Simulation summary

With r2SCAN+SOC, we obtain for Cu₂Ga₂SeTe₃ in C2 (-3.6% biaxial strain in the (001) plane) a calculated smallest direct gap of 0.609 eV.
Calculations on CsZnSb in P6₃/mmc with TASK yield a calculated smallest direct gap of 1.371 eV.
Calculations on MgCdHgSe3 in P-4m2 with DD-r2SCANH yield a calculated smallest direct gap of 1.705 eV.
With HSE06, we obtain for Cd2Zn4S3Se3 in P3m1 a calculated smallest direct gap of 1.725 eV.
Calculations on zinc-blende ZnS in F-43m (+1.6% biaxial strain in the (110) plane, other dimensions held) with HSE06 yield a calculated smallest direct gap of 3.110 eV, an energy relative to the unstrained cell of 4.719 meV/atom and a mean in-plane stress, positive in tension of 2.648 GPa. As measured, ZnS (sphalerite, F-43m) has a band gap of 3.8 eV (p-type).
With HSEsol+SOC, we obtain for Na₃H₂F in Immm (at 1.5 GPa) a calculated smallest direct gap of 6.270 eV.
Calculations on YScCu₂O₂Se₂ in P4mm with r²SCAN yield a calculated smallest direct gap of 1.650 eV.
Calculations on CaSiF6 in R-3 with DD-RSH-CAM yield a calculated smallest direct gap of 15.37 eV.
With DD-r2SCANH, we obtain for BaCuAgGeS₃Se in P1 (on the lattice of SrCuAgGeS3Se) a calculated smallest direct gap of 1.744 eV.
With vdW-DF3-opt1, we obtain for Cd₃S₂Se in Imm2 a calculated smallest direct gap of 0.749 eV.
With LAK, we obtain for GaAlB₂N₄ in Cm (-0.8% biaxial strain in the (100) plane) a calculated smallest direct gap of 4.981 eV.
Calculations on Ba2SiF8 in C2/m with DD-PBE0 yield a calculated smallest direct gap of 11.82 eV.
Calculations on delafossite ScCuO₂ in R-3m (-2.4% uniaxial strain along [1-100]) with MS0 yield a calculated smallest direct gap of 2.403 eV. Experimentally, unstrained ScCuO2 (3-layer polytype, R-3m) has an optical gap of 3.88 eV (powder, UV-vis absorption spectra).
With HSE06, we obtain for Sr2CdP2 in P3m1 a calculated smallest direct gap of 0.814 eV.
Calculations on Al₄P₂AsSb in Amm2 (+0.75% biaxial strain in the (001) plane) with M06-2X yield a calculated smallest direct gap of 3.471 eV.
With r²SCAN, we obtain for GaAl2BP4 in Pmm2 (at 3 GPa) a calculated smallest direct gap of 1.183 eV.
Calculations on BaCu2O2 in I41/amd (+4.5% shear strain between [100] and [001]) with HSE06 yield a calculated smallest direct gap of 2.582 eV, an energy relative to the unstrained cell of 2.301 meV/atom and a shear stress of 0.996 GPa.
Calculations on BeCdSe₂ in Cm (at 0.5 GPa) with mTASK yield a calculated smallest direct gap of 3.243 eV.
With TASK, we obtain for RbTlIn₂Cl₄ in P2/m a calculated smallest direct gap of 3.944 eV.
Calculations on RbCaIrH₆ in F-43m with HSE06 yield a calculated smallest direct gap of 4.459 eV, a shear modulus (Hill average) of 9.03 GPa, a Young's modulus (Hill average) of 25.07 GPa, an elastic constant C11 of 67.15 GPa, an elastic constant C12 of 22.62 GPa and an elastic constant C44 of 4.41 GPa.
With r2SCAN-L, we obtain for Si₂GeSSe₅ in P3m1 a calculated smallest direct gap of 0.851 eV.
Calculations on In2GaAlSb3As in P1 (+2% biaxial strain in the (001) plane, other dimensions held) with mBJ yield a calculated smallest direct gap of 0.519 eV.
With HSE06, we obtain for MgAg2SnS4 in P-42m (-3% biaxial strain in the (001) plane, other dimensions held) a calculated smallest direct gap of 1.738 eV, an energy relative to the unstrained cell of 16.70 meV/atom and a mean in-plane stress, positive in tension of -3.957 GPa.
Calculations on CaAgGaTe₃ in Cm with HSE06 yield a calculated smallest direct gap of 1.061 eV.